hexagonal CdTe, (10-10) surface plane, film thickness 4.0 Å by PBE -> calculated min. direct gap 1.714 eV; vs measured: CdTe (P63mc): band gap = 1.47 eV (film, UV-Vis absorption)